Measurements on Ni (Fm-3m) find a bulk modulus of 183 GPa (isothermal). vdW-DF-cx gives Ni in Fm-3m a bulk modulus of 220 GPa.

Measurements on MgCO3 (R-3c) find a bulk modulus of 111 GPa (magnesite, single crystal, K0' = 4, high-pressure X-ray diffraction). vdW-DF2, Reuss's bound, as under hydrostatic pressure gives magnesite (MgCO₃) in R-3c a bulk modulus of 101 GPa.

Experiment gives CrB2 (P6/mmm) a bulk modulus of 228 GPa. PBE+D3 gives AlB2-type CrB₂ in P6/mmm a bulk modulus of 277 GPa.

In experiments on N1 Nb1 (Fm-3m), the bulk modulus is 292 GPa (single crystal, from measured single-crystal elastic constants). vdW-DF-cx gives N1 Nb1 in Fm-3m a bulk modulus of 331 GPa.